First-principles data

Calculations on Cu3GaO6 in P2/m with r²SCAN yield a net magnetization of 0.1 Bohr magnetons per atom.

Calculations on TaW<sub>2</sub>Ge in C2/m with r²SCAN yield a net magnetization of 0.0 Bohr magnetons per atom.

With r²SCAN, we obtain for the (001) surface of Ca<sub>3</sub>Ni<sub>4</sub>B<sub>4</sub>N<sub>3</sub> in I4/mmm (non-spin-polarized) a surface energy γ of 0.8 J/m2.

With r²SCAN, we obtain for the (110) surface of CrTe in Fm-3m a surface energy γ of 0.5 J/m2.

With r²SCAN, we obtain for CaMnFeNbN<sub>4</sub> in P-42<sub>1</sub>m a modulus of elasticity in shear of 70 GPa and a tensile modulus of 177 GPa.

With r²SCAN, we obtain for Fe<sub>2</sub>Ga<sub>3</sub> in P-3m1 (remark: the magnetic order is undecided) a net magnetization of 0.0 Bohr magnetons per atom.

With PBEsol+DMFT at 600 K with U = 13 eV, paramagnetic, we obtain for LiNiMnO4 in Imma (u: 13.0, double counting: following, bands: pbesol, kelvin: 600) a DMFT bandgap E<sub>g</sub> in the PM phase of 0.0 eV, a largest long-lived local moment along one axis in paramagnetic DMFT of 2.96 Bohr magnetons and a highest DMFT-calculated instantaneous local moment along the quantization axis of 3.15 Bohr magnetons.

With PBEsol+DMFT at 600 K, paramagnetic, we obtain for LiMn<sub>2</sub>O<sub>4</sub> in P-4m2 (double counting: following, bands: pbesol, kelvin: 600) an E<sub>g</sub> (DMFT, paramagnetic) of 1.6 eV, a largest long-lived local moment along one axis in paramagnetic DMFT of 3.89 Bohr magnetons and a highest DMFT-calculated instantaneous local moment along the quantization axis of 3.97 Bohr magnetons. When LiMn2O4 (Fd-3m) is measured, the band gap is 1.2 eV.

With r²SCAN, we obtain for ZrMo<sub>2</sub>O<sub>5</sub> in P1 (remark: the magnetic order is undecided) a net magnetization of 0.0 Bohr magnetons per atom.

With HSE, we obtain for Bi2MoO6 in Cmce a calculated minimum direct band gap of 1.18 eV.

With r2SCAN+rVV10, we obtain for Si<sub>2</sub>Se<sub>3</sub> in P6<sub>3</sub>/mmc a mass per unit volume of 4.67 g/cc, a decomposition energy ΔE<sub>d</sub> (compound minus competing phases) of 232 meV/atom, a cohesion energy of 3.77 eV atom⁻¹ and a Fermi-level density of states of 0.21 per eV per atom.

Calculations on Ba<sub>2</sub>GaSe<sub>3</sub> in Cmce with r²SCAN yield a mass per unit volume of 4.60 g/cc, a decomposition energy ΔE<sub>d</sub> (compound minus competing phases) of 35 meV/atom and a cohesion energy of 4.21 eV atom⁻¹.

Calculations on MnZr<sub>3</sub>N<sub>5</sub> in P2/m with r2SCAN+rVV10 yield a mass per unit volume of 5.52 g/cc, a decomposition energy ΔE<sub>d</sub> (compound minus competing phases) of 57 meV/atom and a cohesion energy of 6.59 eV atom⁻¹.

With HSE06+D3, we obtain for C2NF3 in P21/c a calculated band gap of 8.8 eV.

With r2SCAN+U+rVV10, we obtain for Co3ZrO5 in Pc a mass per unit volume of 5.55 g/cc and a decomposition energy ΔE<sub>d</sub> (compound minus competing phases) of 40 meV/atom.

With r2SCAN+rVV10, we obtain for Hf(CO<sub>3</sub>)<sub>2</sub> in Pbcn (non-spin-polarized) a mass per unit volume of 4.28 g/cc and a cohesion energy of 6.53 eV atom⁻¹.